Simulation summary

Q: What does r²SCAN+rVV10 give for MoVTe4 [P-6m2] (remark: doubtful: it includes the strain energy of another functional's geometry)?
A: The formation energy is -0.35 eV/atom.

Task: estimate the PBE+rVV10L result for B2 RuTi [Pm-3m].
Answer: volume 14.5 Å³/atom
When it is measured, the volume is 14.47 Å³/atom (diffraction).

Q: What does LAK give for CrMoW3N5 [P3m1] (remark: doubtful)?
A: The largest spin moment on one atom is 2.071 μB.

Task: estimate the r2SCAN result for GeGa2Te4 [I-4m2].
Answer: formation energy -0.06 eV/atom

Q: What does SevenNet-l3i5 (machine-learned potential) give for Ni3Pt2Co3 [P-4m2]?
A: The bulk modulus is 226 GPa.

Task: estimate the PBE result for Pd2CoMn [Pmmm] (+2.4% biaxial strain in the (100) plane, other dimensions held).
Answer: density of states within about 0.2 eV of the Fermi level 0.874 states/eV per atom, mean Fermi velocity 3.015 10⁵ m/s, spin polarisation near the Fermi level -65.79 %, largest spin moment on one atom 3.814 μB, energy relative to the unstrained cell 17.09 meV/atom and mean in-plane stress, positive in tension 7.650 GPa

Task: estimate the SevenNet-0 (machine-learned potential) result for ScAlO3 [R32] (remark: without LO-TO splitting).
Answer: highest zone-center phonon frequency 658 cm-1

Task: estimate the PBE0+D3(BJ)-ATM result for ordered Hf0.25Zr0.25Ti0.5S2 [Pm] (-3.6% biaxial strain in the (001) plane) (remark: doubtful: the step to a band edge, which was taken from another method's bands, may not hold here).
Answer: calculated band gap 1.65 eV

Task: estimate the PBE result for cubic potassium trifluoromanganate (remark: not the ground state).
Answer: shear modulus (Hill average) 26.47 GPa, Young's modulus (Hill average) 69.63 GPa, elastic constant C11 107.3 GPa, elastic constant C12 40.51 GPa, elastic constant C44 22.66 GPa and largest spin moment on one atom 4.200 μB
As measured, it has a shear modulus of 30.96 GPa (perovskite, single crystal, 298 K, Hill average of single-crystal constants, ultrasonic pulse), a C11 of 114.6 GPa (perovskite, single crystal, 298 K, Brillouin light scattering), a C12 of 40.5 GPa (cubic, single crystal, Brillouin scattering), a C44 of 27.27 GPa (perovskite, 293 K, sound velocity) and an ordered moment of 5 μB (perovskite, for Mn).

Task: estimate the PBE result for rock-salt TaC [Fm-3m] (remark: without LO-TO splitting).
Answer: highest zone-center phonon frequency 548 cm-1

Q: What does PBE give for NbTi2N3 [P-3m1] (-1.2% biaxial strain in the (0001) plane)?
A: The lattice constant a is 2.998 Å, the lattice constant c is 7.614 Å, the density is 6.461 g/cm³, the mean distance to the nearest neighbour is 2.129 Å, the shortest distance from N to its first shell of neighbours is 2.111 Å and the longest distance from N to its first shell of neighbours is 2.206 Å.

Task: estimate the PBE result for ordered Si0.5Ge0.5 [Pmma] (+3.6% uniaxial strain along [001], other dimensions held) (remark: without LO-TO splitting).
Answer: highest zone-center phonon frequency 444 cm-1
As measured, Si0.5Ge0.5 (diamond-type random alloy, Fd-3m) has a highest zone-centre phonon of 490 cm⁻¹ (film, 300 K, Raman scattering).

Q: What does PBE give for PtNi3 [C2/m] (+0.5% uniaxial strain along [001])?
A: The density of states within about 0.2 eV of the Fermi level is 1.574 states/eV per atom, the spin polarisation near the Fermi level is -72.88 %, the largest spin moment on one atom is 0.741 μB, the energy relative to the unstrained cell is 0.230 meV/atom and the uniaxial stress, positive in tension is 1.195 GPa.

Task: estimate the PBEsol result for ZrHfO4 [C2/m] (remark: without LO-TO splitting).
Answer: highest zone-center phonon frequency 768 cm-1

Task: estimate the GLLB-SC result for tetragonal lead(II) titanate [P4mm] (+2.4% biaxial strain in the (100) plane, other dimensions held).
Answer: calculated smallest direct gap 4.202 eV

Task: estimate the r2SCAN result for MnVN2Br2 [P-6m2] (+0.75% biaxial strain in the (0001) plane).
Answer: density of states within about 0.2 eV of the Fermi level 0.370 states/eV per atom, spin polarisation near the Fermi level 73.38 % and largest spin moment on one atom 4.388 μB

Task: estimate the MS2 result for TaMo3As4 [P-6m2] (remark: doubtful: it includes the strain energy of another functional's geometry).
Answer: formation energy -0.36 eV/atom

Task: estimate the PBE result for tetragonal strontium molybdate(VI).
Answer: lattice constant a 5.463 Å, lattice constant c 12.19 Å, density 4.518 g/cm³, mean distance to the nearest neighbour 1.923 Å, shortest distance from O to its first shell of neighbours 1.784 Å and longest distance from O to its first shell of neighbours 1.784 Å
As measured, it has a = 5.394, c = 12.019 Å (scheelite, laboratory powder x-ray diffraction) and a density of 4.662 g/cm³ (298 K).

Task: estimate the PBEsol result for ZrSiC2 [R3m] (on the lattice of TiSiC2).
Answer: calculated band gap 0.89 eV

Task: estimate the PBEsol result for monoclinic rubidium tantalate (+2.4% uniaxial strain along [010]) (remark: doubtful).
Answer: mean electron effective mass 2.62 m_e

Q: What does r2SCAN give for Si5C3 [Pm] (+2% uniaxial strain along [100], other dimensions held)?
A: The density of states within about 0.2 eV of the Fermi level is 0.127 states/eV per atom, the energy relative to the unstrained cell is 5.384 meV/atom and the uniaxial stress, positive in tension is 6.622 GPa.

Q: What does LDA give for PbLi2Sn [Fm-3m] (remark: without LO-TO splitting)?
A: The highest zone-center phonon frequency is 270 cm-1.

Q: What does PBEsol give for Ti2PbBaO6 [Pmm2] (+4.5% shear strain between [001] and [010])?
A: The energy relative to the unstrained cell is 6.689 meV/atom and the shear stress is 3.825 GPa.

Task: estimate the PBEsol result for MnK2S2 [Ibam] (-0.8% uniaxial strain along [100]).
Answer: calculated band gap 0.73 eV